Computed values

Compound; Space group; Case; Functional; Remark; Result; expt.
orthorhombic Ti2ZrHfO8; Imm2; -; LAK; doubtful: it includes the strain energy of another functional's geometry; formation energy -3.6 eV/atom; -
Mo2Se3Te; -; sheet; HSE06 hybrid DFT; -; theoretical band gap 1.8 eV; -
hexagonal LaAl2 (lanthanum dialuminide); P6/mmm; -; DFT (PBEsol); -; "density of states within about 0.2 eV of the Fermi level 0.555 states/eV per atom; mean Fermi velocity 4.579 10⁵ m/s"; -
monoclinic ordered Mg0.5Zn0.5Cl2; C2/m; -1.6% biaxial strain parallel to (100); PBE+D3(BJ); -; electron effective mass 0.47 m_e; -
monoclinic LiNbO3 (LN); C2/m; +0.5% biaxial strain parallel to (001); DFT (PBEsol); -; volume 12 Å³/atom; unstrained LiNbO3 (R3c): volume = 10.62 Å³/atom (293 K, diffraction)
orthorhombic silicon diselenide; Ibam; +1.5% biaxial strain parallel to (001); LDA (VWN); -; theoretical smallest direct gap 1.834 eV; -
orthorhombic InCuAgIr; Pmmm; -0.75% biaxial strain parallel to (001); DFT (PBEsol); -; "density of states within about 0.2 eV of the Fermi level 0.259 states/eV per atom; mean Fermi velocity 6.981 10⁵ m/s; energy relative to the unstrained cell 1.692 meV/atom"; -
ordered W0.5Mo0.5Te2; -; freestanding sheet, uniaxial strain of +1.5% in the sheet plane, transverse to the shortest primitive vector; HSE06@PBE; -; theoretical smallest direct gap 1.620 eV; -
trigonal HfWSSe3; P3m1; -; optB88-vdW; -; density of states within about 0.2 eV of the Fermi level 0.231 states/eV per atom; -
rhombohedral ordered Ga0.5Al0.5Sb; R3m; -; PBE+D3; -; formation energy -0.2 eV/atom; -
tetragonal Al2GaScN4; P-42m; -1.6% biaxial strain parallel to (001); DFT (PBEsol); -; static dielectric constant 10; -
rhombohedral bismuth(III) selenide; R-3m; -; GFN1-xTB (tight binding); -; bulk modulus 44 GPa; bulk modulus = 32.9 GPa (powder, equation-of-state fit)
monoclinic VTaO5; P21/m; -; GLLB-SC; -; hole mass (harmonic mean over directions) 2.841 m_e; -
cubic Cr4CN3; Pm-3m; -; SCAN; "not the ground state; doubtful"; volume 9 Å³/atom; -
cubic ZrHfSr2O6; Fm-3m; at 3 GPa; DFT (PBEsol); -; volume 14 Å³/atom; -
trigonal Cd4SSeTe2; P3m1; -; MACE-MPA-0 (machine-learned potential); -; lowest optical phonon at the zone centre (negative if imaginary) 23.06 cm⁻¹; -
cubic LiNaSiH6; F-43m; ε_[111] = -0.5%, uniaxial; HSE06@PBE; -; theoretical smallest direct gap 2.921 eV; -
Al2Bi2As3Cl3; -; freestanding sheet; rVV10; doubtful; ionization potential 5.4 eV; -
hexagonal FeCo; P-6m2; ε_[0001] = +1%, uniaxial; DFT (PBE); doubtful; theoretical band gap 0.0 eV; unstrained FeCo (phase not stated): band gap = 0 eV (metallic, no gap)
BaCl2; Pnma; -; DFT (PBEsol); -; longest distance from Cl to its first shell of neighbours 3.836 Å; -
tetragonal VRuBi2O6; P4/mmm; at 8 GPa; DFT (PBEsol); -; magnetic moment 0.1 μB/atom; -
monoclinic GeSi2; Cm; -; DFT (PBE); doubtful; electron effective mass 0.29 m_e; -
cubic ZrSiO4 (zirconium orthosilicate); F-43m; using the GeSiO4 cell parameters; rigid-ion Morse (force field); -; lowest optical phonon at the zone centre (negative if imaginary) -397.6 cm⁻¹; -
orthorhombic TaTiO4; Cmmm; at 2.5 GPa; DFT (PBEsol); -; "density of states within about 0.2 eV of the Fermi level 0.548 states/eV per atom; spin polarisation near the Fermi level 31.88 %; largest spin moment on one atom 0.309 μB"; -